* tetragonal TaMo5Ir2 (space group #115): MACE-MPA-0 (machine-learned potential) (remark: without LO-TO splitting) highest-frequency Γ mode without LO–TO splitting 212 cm^-1
* trigonal Nb3VSi2C2 (space group #156): r²SCAN V/N 13.3 Å³/atom
* tetragonal MgHfGa2 (space group #123): SOGGA D(E) averaged from about 0.2 eV below to about 0.2 eV above E_F 0.332 states/eV per atom, mean magnitude of the group velocity on the Fermi surface 7.346 10⁵ m/s, VRH shear modulus G 64.63 GPa, Young's modulus (Voigt–Reuss–Hill average) 159.0 GPa, elastic modulus C11 167.6 GPa, elastic modulus C12 49.11 GPa
* In3AlP2Sb2 (space group Pmm2): PET-OMat-S+D3(BJ) (machine-learned potential) compression modulus 54 GPa
* half-Heusler MgPtSb, -0.5% biaxial strain in the (110) plane: r²SCAN D(E) averaged from about 0.2 eV below to about 0.2 eV above E_F 0.388 states/eV per atom, mean magnitude of the group velocity on the Fermi surface 8.504 10⁵ m/s, strain-induced change in total energy 0.528 meV/atom, mean biaxial stress (tension positive) -0.832 GPa
* rock-salt SrO (space group #225), -2.4% biaxial strain in the (110) plane: r²SCAN (remark: without LO-TO splitting) highest-frequency Γ mode without LO–TO splitting 271 cm^-1 [experimental value: unstrained SrO (Fm-3m): highest zone-centre phonon 224.2 cm⁻¹ (TO mode)]
* CsNaSeF6 (space group P312), -1% biaxial strain in the (0001) plane: PBEsol computed bandgap 4.53 eV
* tetragonal Ag2CuGeS4 (space group #82), on the lattice of Ag2CuSiS4: r²SCAN D(E) averaged from about 0.2 eV below to about 0.2 eV above E_F 0.700 states/eV per atom
* alpha-cristobalite GeO2 (space group #92): HISS computed minimum direct band gap 6.832 eV [experimental value: GeO2 (rutile, P42/mnm): band gap 4.6 eV (single crystal, spectroscopic ellipsometry)]
* tetragonal Ca2CdNSb (space group #123), on the lattice of Ca2ZnNSb: SCAN D(E) averaged from about 0.2 eV below to about 0.2 eV above E_F 0.054 states/eV per atom
* monoclinic ZrTi2O6 (space group #8), at 10 GPa: PBEsol (remark: without LO-TO splitting) highest-frequency Γ mode without LO–TO splitting 831 cm^-1
* rhombohedral NaScBi2O6 (space group #146), +3% biaxial strain in the (0001) plane: N12 computed bandgap 0.70 eV
* cubic TiS2 (space group Fd-3m): PBEsol V/N 18.5 Å³/atom [experimental value: TiS2 (C2/m): volume 39.12 Å³/atom (diffraction)]
* tetragonal Mg6SnAl (space group #123), on the lattice of Mg6GaAl: mBEEF computed bandgap 0.00 eV
* Ti5Mo (space group P4/mmm): BLYP V/N 17.4 Å³/atom
* trigonal GaAl2BAs4 (space group #156): r²SCAN electron band mass 0.11 mₑ
* cubic RbK2P (space group #225): MACE-MPA-0 (machine-learned potential) E_form -0.15 eV/atom
* monoclinic NaTe (space group #12): LC-ωPBE computed minimum direct band gap 6.128 eV
* cubic LiHfIrSn (space group #216): r²SCAN E_form -0.81 eV/atom
* Sr3Ga3Ge2SbO14 (space group P321): HSE06 computed minimum direct band gap 5.179 eV
* Ti (space group P6/mmm), +2.4% uniaxial strain along [1-100]: PBEsol lowest zone-centre optic mode frequency (negative when imaginary) 132.8 cm^-1
* TiSn3S4Se4 (space group P3m1): r²SCAN+D3(BJ) computed bandgap 0.50 eV
* tetragonal CuAu2Zn (space group #119): PBEsol elastic modulus C13 137.1 GPa, elastic modulus C33 197.9 GPa, elastic modulus C44 27.47 GPa, isotropically averaged Drude plasma energy 8.072 eV, basal-plane Drude plasma energy ħω_p 7.737 eV, Drude plasma frequency for light polarized along c 8.704 eV
* tetragonal IrRuO4 (space group #113), 2 + 2 superlattice: r²SCAN intrinsic resistivity at 300 K 14.8 uOhm cm
* cubic RuAgGaAl (space group #216): HSE06 computed bandgap 0.00 eV
* monoclinic ZrHfSe2Te2 (space group #10): HSE06+D3(BJ) compression modulus 38 GPa
* orthorhombic HfIrCoIn (space group #44): PBEsol D(E) averaged from about 0.4 eV below to about 0.4 eV above E_F 0.460 states/eV per atom, near-E_F spin polarization 25.73 %, highest phonon frequency at q = 0 for the cell used in the calculation 195.7 cm^-1, maximum atom-resolved spin moment 0.976 Bohr magnetons
* tetragonal MnAg8 (space group #139): optB88-vdW (remark: not the ground state) D(E) averaged from about 0.2 eV below to about 0.2 eV above E_F 0.426 states/eV per atom, near-E_F spin polarization -35.11 %, maximum atom-resolved spin moment 4.006 Bohr magnetons
* AuAg5 (space group P-62m): MS0 D(E) averaged from about 0.2 eV below to about 0.2 eV above E_F 0.289 states/eV per atom
* MoSi2-type Zr2Pd (space group #139): PET-OMAD-S (machine-learned potential) elastic modulus C44 67.41 GPa, Poisson's ratio (Hill) 0.352, v_L (polycrystal) 4.613 km/s, speed of sound (shear waves, polycrystal) 2.203 km/s, θ_D from elastic constants 274.6 K
* Pb2ZnSeTe2 (space group I-4m2): LDA (remark: doubtful: the gap is so narrow that the bands may be inverted) electron band mass 0.49 mₑ
* CsCl-type MgSc: PET-OMAD-S (machine-learned potential) V/N 22.6 Å³/atom